{"formula": "Ag2 Lu1", "sg": "I4/mmm", "xc": "revPBE", "formation energy [eV/atom]": -0.3}
{"formula": "Heusler Pd₂HfAl", "sg": "Fm3̄m", "xc": "PET-OMATPES (a learned potential that was trained on r²SCAN), at its own relaxed structure and not DFT's", "formation energy [eV/atom]": -0.8}
{"formula": "Co1 P1 S3", "sg": "C2/m", "xc": "PBE+D3", "formation energy [eV/atom]": -0.3}
{"formula": "La1 Te3", "sg": "Cmcm", "xc": "rVV10", "formation energy [eV/atom]": -1.0}
{"formula": "ZrI3", "sg": "Pmmn", "xc": "r²SCAN-L", "formation energy [eV/atom]": -1.1, "measured": "ZrI3 (phase not stated): formation enthalpy -1.0299 eV/atom (298 K)"}
{"formula": "Ba2 Cl1 Cs1 S4 Sn1", "sg": "P2₁/c", "xc": "r²SCAN+D3", "formation energy [eV/atom]": -1.9}
{"formula": "zinc-blende AlP", "xc": "PBE", "formation energy [eV/atom]": -0.6, "measured": "formation enthalpy -164.4 kJ/mol (zincblende, 298.15 K)"}
{"formula": "B2 Ho1", "sg": "P6/mmm", "xc": "revPBE+D3", "formation energy [eV/atom]": -0.7}
{"formula": "chalcopyrite ZnSiP₂", "sg": "I4̄2d", "xc": "LAK", "formation energy [eV/atom]": -0.4, "measured": "formation enthalpy -123.9 kJ/mol"}
{"formula": "TmFeO3", "sg": "Pnma", "xc": "PBE0", "formation energy [eV/atom]": -2.8}
{"formula": "Eu1 K2 Se5 Si1", "sg": "P2₁/c", "xc": "RPBE", "formation energy [eV/atom]": -1.0}
{"formula": "NiTa2O6", "sg": "P42/mnm", "xc": "r²SCANh", "formation energy [eV/atom]": -2.8}
{"formula": "As1 Fe2", "sg": "P4/nmm", "xc": "r²SCAN+D4", "formation energy [eV/atom]": 0.0}
{"formula": "I4 Si1", "sg": "Pa3̄", "xc": "r²SCAN+D4", "formation energy [eV/atom]": -0.4, "measured": "formation enthalpy -189.5 kJ/mol (298 K)"}
{"formula": "C15 HfCo₂", "xc": "MS2", "formation energy [eV/atom]": -0.3, "measured": "formation enthalpy -118.2 kJ/mol (298 K, direct synthesis calorimetry)"}
{"formula": "Pd(IO3)2", "sg": "Pbca", "xc": "revPBE+D3", "formation energy [eV/atom]": -0.2}
{"formula": "empressite (AgTe)", "xc": "HSEsol", "formation energy [eV/atom]": -0.1}
{"formula": "α-Fe₂O₃", "sg": "R3̄c", "xc": "r²SCAN+U", "formation energy [eV/atom]": -1.7, "measured": "formation enthalpy -824.2 kJ/mol (α, 298 K)"}
{"formula": "B4 Mn1", "sg": "P2₁/c", "xc": "B3LYP", "formation energy [eV/atom]": 0.0}
{"formula": "La2MgTiO6", "sg": "P21/c", "xc": "PBE+D3", "formation energy [eV/atom]": -3.3}
{"formula": "Ag8 Se6 Sn1", "sg": "Pmn2₁", "xc": "B3LYP", "remark": "it relaxed far from the starting structure", "formation energy [eV/atom]": -0.3, "measured": "formation enthalpy -320.4 kJ/mol, or -0.2214 eV/atom (298 K, EMF)"}
{"formula": "α-MgH2", "sg": "P42/mnm", "xc": "HSE06+D3", "formation energy [eV/atom]": -0.3, "measured": "formation enthalpy -75.3 kJ/mol (298.15 K)"}
{"formula": "CdI2-type CoBr₂", "xc": "r²SCAN+rVV10", "formation energy [eV/atom]": -0.6, "measured": "formation enthalpy -220.9 kJ/mol (C6, 298 K)"}
{"formula": "farringtonite Mg3(PO4)2", "sg": "P21/c", "xc": "vdW-DF-cx", "formation energy [eV/atom]": -2.7, "measured": "formation enthalpy -3780.7 kJ/mol, or -3.0142 eV/atom (298 K)"}
{"formula": "D023 ZrAl3", "sg": "I4/mmm", "xc": "r²SCAN+D3", "formation energy [eV/atom]": -0.5, "measured": "formation enthalpy -206 kJ/mol (at 298 K, by solution calorimetry)"}
{"formula": "α-K₂Hg₃Sn₂S₈", "xc": "revPBE+D3", "formation energy [eV/atom]": -0.6}
{"formula": "Pb1 Pd3", "sg": "Pm3̄m", "xc": "PBE0", "formation energy [eV/atom]": -0.5, "measured": "formation enthalpy -118 kJ/mol (give or take 0.032, by direct synthesis calorimetry)"}
{"formula": "Na2 S6 Sn2 Zn1", "sg": "Fdd2", "xc": "r²SCAN", "formation energy [eV/atom]": -0.9}
{"formula": "Fe2 Mo3 O8", "sg": "P6₃mc", "xc": "HSE06+D3", "remark": "D3 may have made this false", "formation energy [eV/atom]": -1.9}
{"formula": "O49 W18", "sg": "P2/m", "xc": "r²SCAN+D4", "formation energy [eV/atom]": -2.3, "measured": "formation enthalpy -13800 kJ/mol (monoclinic)"}
{"formula": "jadarite NaLiHSiB₃O₈", "xc": "rev-vdW-DF2", "formation energy [eV/atom]": -2.4}
{"formula": "Bi3O4Cl", "sg": "C2/c", "xc": "HSE06", "formation energy [eV/atom]": -1.2}